DFT results

Crystal & Symmetry & Case & Method & Calculated E$_g$ [eV] & experimental value \\
\hline
Au$_4$Ag & C2/m & - & DFT-HSE06 & 0.0 & - \\
Na$_2$MgZrSe$_4$ & P2/m & - & HSE12 & 1.8 & - \\
Sc$_4$P$_3$N & Pm$\bar{3}$m & - & HISS & 0.0 & - \\
tetragonal germanium dioxide & - & - & HSE12 & 4.3 & band gap 4.68 eV (rutile, 10 K, optical absorption) \\
ordered CeMnSi$_{0.5}$Ge$_{0.5}$ & P4mm & - & DFT-r2SCAN & 0.0 & - \\
Ba2MgH6 & P-3m1 & - & DFT-HSE06 & 3.9 & - \\
LuSi$_2$NbO$_8$ & I$\bar{4}$ & on the lattice of ScSi2NbO8 & DFT-HSE06 & 4.4 & - \\
AuRhIn2 & P4/mmm & - & DFT-HSE06 & 0.0 & - \\